[r2SCAN] Ti4CoNiAl5 (Pm): cell volume per atom = 15.3 Å³ per atom
[SevenNet-l3i5+D3(BJ) (machine-learned potential)] SrMg2I6 (strontium magnesium iodide) (C2/m, No. 12): cell volume per atom = 37.2 Å³ per atom
[HSE06] K4InCl5 (potassium indium chloride) (I4/m, No. 87): cell volume per atom = 32.3 Å³ per atom
[PBEsol] FeTaO4 (iron tantalum oxide) (C2/m, No. 12): cell volume per atom = 12.8 Å³ per atom
[PET-OMAD-S (machine-learned potential)] MgHg2SSe2 (Cmc21, No. 36): cell volume per atom = 26.5 Å³ per atom
[PET-OMAD-S (machine-learned potential)] intermetallic HfPdCuGa (F-43m, No. 216): cell volume per atom = 15.2 Å³ per atom
[HSE06] LaAuO3 (lanthanum gold oxide) (P21/m, No. 11): cell volume per atom = 15.7 Å³ per atom; vs observed: LaAuO3 (Pbcm): volume 15.02 Å³/atom (diffraction)
[EAM (force field)] intermetallic TiCu3Ag5 (Imm2, No. 44): cell volume per atom = 15.8 Å³ per atom
[PET-OMat-S (machine-learned potential)] intermetallic TiRhPtCu (P-1, No. 2): cell volume per atom = 14.1 Å³ per atom
[MACE-MPA-0 (machine-learned potential)] intermetallic Mn2Pt6Ni (Fmmm, No. 69) (remark: not the ground state): cell volume per atom = 14.8 Å³ per atom
[HSE12] Hf4Fe4Ir2Rh2Al3In (Fmm2, No. 42): cell volume per atom = 14.8 Å³ per atom
[r2SCAN] intermetallic V4CoNi4 (I4/mmm, No. 139): cell volume per atom = 11.5 Å³ per atom
[PBEsol] Cs2YbBr3Cl (Immm, No. 71): cell volume per atom = 37.4 Å³ per atom
[rev-vdW-DF2] Sr2SeI2 (C2/m, No. 12): cell volume per atom = 38.5 Å³ per atom
[SevenNet-l3i5 (machine-learned potential)] intermetallic Mg4HfAg5 (P4/mmm, No. 123): cell volume per atom = 18.7 Å³ per atom
[MACE-MPA-0 (machine-learned potential)] CdAlInO4 (cadmium aluminum indium oxide) (Imma, No. 74): cell volume per atom = 12.5 Å³ per atom
[r²SCAN+rVV10] intermetallic Ti3RhCo8 (P2/m, No. 10) (remark: doubtful): cell volume per atom = 11.8 Å³ per atom
[PBEsol] Mg5SSe4 (Immm): cell volume per atom = 19.7 Å³ per atom
[LDA] body-centered cubic Ta: cell volume per atom = 17.2 Å³ per atom; vs observed: volume 18.06 Å³/atom (diffraction)
[PBEsol] Fr2NiCl6 (francium nickel chloride) (Fm-3m, No. 225): cell volume per atom = 30.2 Å³ per atom
[r2SCAN] Bi2InO4F (C2/m, No. 12): cell volume per atom = 14.1 Å³ per atom
[rev-vdW-DF2] WMo2STe3Se2 (Cm): cell volume per atom = 23.0 Å³ per atom
[r²SCAN+SOC] MgLaRhSi2 (magnesium lanthanum rhodium silicide) (F222, No. 22): cell volume per atom = 18.9 Å³ per atom
[r2SCAN] Cd4ZnSeTe4 (I-4m2): cell volume per atom = 32.5 Å³ per atom